Formula	Space group	Functional	Result	experimental value
Be3I4Br2	#33	HSE06+D3	HSE06 maximum zone-center phonon frequency without the non-analytical term correction 534 cm-1; fraction of the total IR intensity in the strongest line (HSE06) 21 %; HSE06 I_IR of the most intense line 707 km/mol per formula unit; summed intensity of all IR-active modes per unit volume with the HSE06 hybrid functional 13.33 km/mol per Å³	-
Cu2BaO2	#141	HSE06	HSE06 maximum zone-center phonon frequency without the non-analytical term correction 607 cm-1; HSE06 I_IR of the most intense line 539 km/mol per formula unit; summed intensity of all IR-active modes per unit volume with the HSE06 hybrid functional 20.68 km/mol per Å³; fraction of the total IR intensity in the strongest line (HSE06) 31 %	-
Ti2Cu2O5	#12	HSE06	HSE06 maximum zone-center phonon frequency without the non-analytical term correction 818 cm-1; HSE06 I_IR of the most intense line 2829 km/mol per formula unit; summed intensity of all IR-active modes per unit volume with the HSE06 hybrid functional 117.07 km/mol per Å³; fraction of the total IR intensity in the strongest line (HSE06) 23 %; position of the strongest IR peak (HSE06) 218 cm-1	-
HfSr2O4	#55	HSE06	HSE06 maximum zone-center phonon frequency without the non-analytical term correction 647 cm-1; HSE06 I_IR of the most intense line 1621 km/mol per formula unit; summed intensity of all IR-active modes per unit volume with the HSE06 hybrid functional 50.64 km/mol per Å³; fraction of the total IR intensity in the strongest line (HSE06) 31 %; position of the strongest IR peak (HSE06) 226 cm-1	-
InSbSeS2	#62	HSE06+D3	HSE06 maximum zone-center phonon frequency without the non-analytical term correction 331 cm-1; dS/dΩ of the strongest Raman line with ω > 50 cm⁻¹ (HSE06) 7882.5 10⁻⁹ per cm and steradian; HSE06 area fraction of the strongest peak in the Raman spectrum 22 %; total Raman scattering efficiency above 50 cm⁻¹ (HSE06, LO modes excluded) 36311.1 10⁻⁹ per cm and steradian; position of the strongest Raman peak (HSE06) 194 cm-1	-
N2O3	#19	HSE06+D3	HSE06 maximum zone-center phonon frequency without the non-analytical term correction 2018 cm-1; fraction of the total IR intensity in the strongest line (HSE06) 26 %; HSE06 I_IR of the most intense line 514 km/mol per formula unit; summed intensity of all IR-active modes per unit volume with the HSE06 hybrid functional 26.58 km/mol per Å³; position of the strongest IR peak (HSE06) 1712 cm-1	-
ZnMgSe2	#31	HSE06	HSE06 maximum zone-center phonon frequency without the non-analytical term correction 308 cm-1; HSE06 I_IR of the most intense line 200 km/mol per formula unit; summed intensity of all IR-active modes per unit volume with the HSE06 hybrid functional 9.53 km/mol per Å³; fraction of the total IR intensity in the strongest line (HSE06) 21 %; position of the strongest IR peak (HSE06) 282 cm-1	-
GaAgGe2P4	#121	HSE06	HSE06 maximum zone-center phonon frequency without the non-analytical term correction 399 cm-1; HSE06 I_IR of the most intense line 735 km/mol per formula unit; summed intensity of all IR-active modes per unit volume with the HSE06 hybrid functional 12.46 km/mol per Å³; fraction of the total IR intensity in the strongest line (HSE06) 36 %; position of the strongest IR peak (HSE06) 359 cm-1	-
CeSr2O4	#62	HSE06	HSE06 maximum zone-center phonon frequency without the non-analytical term correction 665 cm-1; HSE06 I_IR of the most intense line 1000 km/mol per formula unit; summed intensity of all IR-active modes per unit volume with the HSE06 hybrid functional 49.85 km/mol per Å³; fraction of the total IR intensity in the strongest line (HSE06) 17 %	-
LiGe2Br5	#8	HSE06	HSE06 maximum zone-center phonon frequency without the non-analytical term correction 302 cm-1	-
Zr6BeCl12	#2	HSE06	HSE06 maximum zone-center phonon frequency without the non-analytical term correction 721 cm-1; dS/dΩ of the strongest Raman line with ω > 50 cm⁻¹ (HSE06) 1174.0 10⁻⁹ per cm and steradian; total Raman scattering efficiency above 50 cm⁻¹ (HSE06, LO modes excluded) 6466.9 10⁻⁹ per cm and steradian; HSE06 area fraction of the strongest peak in the Raman spectrum 18 %	-
SbCl2F	#62	HSE06+D3	HSE06 maximum zone-center phonon frequency without the non-analytical term correction 580 cm-1; fraction of the total IR intensity in the strongest line (HSE06) 20 %; HSE06 I_IR of the most intense line 202 km/mol per formula unit; summed intensity of all IR-active modes per unit volume with the HSE06 hybrid functional 10.55 km/mol per Å³	-
Ga2ScCu3O6	#193	HSE06	HSE06 maximum zone-center phonon frequency without the non-analytical term correction 761 cm-1; HSE06 I_IR of the most intense line 4748 km/mol per formula unit; summed intensity of all IR-active modes per unit volume with the HSE06 hybrid functional 51.52 km/mol per Å³; fraction of the total IR intensity in the strongest line (HSE06) 66 %; position of the strongest IR peak (HSE06) 363 cm-1	-
Mn2GeO4	#227	HSE06	HSE06 maximum zone-center phonon frequency without the non-analytical term correction 751 cm-1; HSE06 I_IR of the most intense line 2276 km/mol per formula unit; summed intensity of all IR-active modes per unit volume with the HSE06 hybrid functional 61.16 km/mol per Å³; fraction of the total IR intensity in the strongest line (HSE06) 48 %	-
orthorhombic GeSe	-	HSE06+D3	HSE06 maximum zone-center phonon frequency without the non-analytical term correction 239 cm-1; fraction of the total IR intensity in the strongest line (HSE06) 40 %; HSE06 I_IR of the most intense line 250 km/mol per formula unit; summed intensity of all IR-active modes per unit volume with the HSE06 hybrid functional 13.61 km/mol per Å³; position of the strongest IR peak (HSE06) 165 cm-1	GeSe (gamma, hexagonal layered, P63mc): highest zone-centre phonon = 269 cm⁻¹ (Raman spectroscopy)
LaBa2As2Br	#164	HSE06	HSE06 maximum zone-center phonon frequency without the non-analytical term correction 173 cm-1; HSE06 I_IR of the most intense line 1235 km/mol per formula unit; summed intensity of all IR-active modes per unit volume with the HSE06 hybrid functional 8.03 km/mol per Å³; fraction of the total IR intensity in the strongest line (HSE06) 73 %; position of the strongest IR peak (HSE06) 119 cm-1	-